Formula; Space group; System; measured; Functional; Remark; Result
GaInAs₂; P3m1; (112̄0) facet, t_film = 8.3 Å; -; DFT (PBEsol); -; electron affinity 3.91 eV
ZnMnTe₂; P4̄m2; neutral manganese vacancy, 32 atoms per supercell; -; DFT (PBEsol); -; "net spin moment of the cell 3 μB; largest spin moment on one atom 3.944 μB"
InSb₃Te₆; Pm; two-dimensional structure, 2-layer; -; DFT-LDA; doubtful: the gap is so narrow that the bands may be crossed or inverted; calculated smallest direct gap 0.413 eV
orthorhombic KCNS; -; phosphorus replacing nitrogen, site fraction 1/8; -; r2SCAN meta-GGA; -; substitution energy 1.77 eV
InAlSe3; R3c; -; -; DFT (PBEsol); -; energy of formation -0.62 eV per atom
Hf2CN; P-3m1; Zr substituting for Hf, 1 in 18; -; r2SCAN meta-GGA; -; substitution energy 0.03 eV
SnSSe; P-3m1; sheet, 2 layers; -; MACE-MPA-0+D3(BJ) (machine-learned potential); -; cleavage energy 0.42 J/m²
Co₂₁Fe₂B₆; Fm3̄m; neutral boron self-interstitial, 29 atoms per supercell; -; AM05; -; "density of states within about 0.4 eV of the Fermi level 0.992 states/eV per atom; spin polarisation near the Fermi level -47.48 %; net spin moment of the cell 27.04 μB; largest spin moment on one atom 2.827 μB"
zinc-blende AlAs; F-43m; (110) surface, 18.1 Å film; -; r2SCAN meta-GGA; -; surface energy 0.86 J/m²
Ga₂InAl₃P₂Sb₄; C2; -; -; DFT (PBEsol); -; "shear modulus (Hill average) 32.03 GPa; Young's modulus (Hill average) 81.48 GPa; highest zone-centre vibration of the computed cell 371.8 cm⁻¹; energy of mixing from In2GaPSb2 and Al2GaPSb2 in the I-4m2 structure 0.357 meV/atom; Poisson's ratio (Hill average) 0.272; Vickers hardness (empirical estimate) 4.836 GPa"
In2S3; R-3c; (0001) surface, 11.9 Å film; bulk In2S3 (beta, tetragonal, I41/amd): band gap 2.0 eV (single crystal, optical absorption); HSE06@PBE; -; calculated band gap 1.70 eV
CuZnO2; P-4m2; under +1% of biaxial strain in the (001) plane; -; DFT-LDA; -; "lattice constant a 3.204 Å; lattice constant c 8.624 Å"
MoZrS₄; R3m; tantalum replacing zirconium, site fraction 1/4; -; r2SCAN+D3(BJ); doubtful; density of states within about 0.4 eV of the Fermi level 0.264 states/eV per atom
InGaP2; Pmn21; -; Ga0.5In0.5P (alloy, F-43m): band gap 1.9 eV (298 K, direct, random alloy (disordered Ga/In)); HSEsol; -; calculated smallest direct gap 1.695 eV
Cd2TeSe; P-4m2; -; -; DFT (PBEsol); -; calculated band gap 0.42 eV
Zn₃CdO₄; P3m1; neutral zinc vacancy (site 1 of 3), pure-element reservoirs, 32-atom supercell; -; DFT (PBE); -; defect formation energy 5.49 eV
LaSH; P4/nmm; -; -; DFT (PBE); -; energy of formation -1.56 eV per atom
ZnCd₃Te₄; P4̄3m; -; -; DFT (PBEsol); -; volume 32.9 Å³ per atom
MnTiPt₂Mg₂O₈; C2/m; -; -; DFT (PBEsol); -; energy of formation -1.78 eV per atom
zinc blende germanium carbide; F4̄3m; gallium replacing germanium, site fraction 1/16; -; r2SCAN+D3(BJ); doubtful: it includes the strain energy of another functional's geometry; substitution energy 1.09 eV
Ga₂PAs; P3m1; -; Ga2PAs (alloy, F-43m): band gap 2.0 eV (300 K); HSE06@PBE; -; calculated band gap 1.62 eV
Be4NiSi; F-43m; -; -; r2SCAN meta-GGA; doubtful; density of states within about 0.4 eV of the Fermi level 0.235 states/eV per atom
AuCu3Sn4; P2/m; In substituting for Sn (next to 2 Au and 4 Cu), 1 in 16; -; DFT (PBE); -; substitution energy -0.02 eV
Re₂C; P6₃/mmc; manganese replacing rhenium, site fraction 1/16; -; DFT (PBEsol); -; substitution energy 0.26 eV
Sb₄Se₃Te₃; P2/m; two-dimensional structure, 1L; -; r2SCAN+rVV10; -; cleavage energy 0.31 J/m²
low quartz (silica); -; hydrogen replacing oxygen, site fraction 1/18; -; DFT (PBEsol); -; "net spin moment of the cell 1 μB; largest spin moment on one atom 0.098 μB"
ZrHfSi₂O₈; I4̄; neutral silicon vacancy (site 1 of 2), 24 atoms per supercell; -; DFT (PBE); -; "calculated widest gap near the Fermi level 3.704 eV; calculated gap between filled and empty levels 0.491 eV"
MgS (magnesium sulfide); P6₃mc; neutral magnesium vacancy (site 3 of 4), in the sulfur-rich limit, using a cell of 64 atoms; -; DFT (PBEsol); -; defect formation energy 3.17 eV
GaInSc₄Y₆N₁₂; C2/m; -; -; DFT (PBEsol); -; hole mass (harmonic mean over directions) 0.402 m_e
Al₃CuAg; P3m1; -; -; r2SCAN meta-GGA; -; volume 16.1 Å³ per atom
Sb₃GaSeS₃Te₂; Cm; -; -; DFT-LDA; doubtful: it includes the strain energy of another functional's geometry; energy of mixing from Sb3GaSe4Te2 and Sb3GaS4Te2 in the Cm structure 12.76 meV/atom
Al₃PAs₂; Cc; (010) facet, t_film = 6.0 Å; -; DFT (PBE); -; calculated smallest direct gap 0.181 eV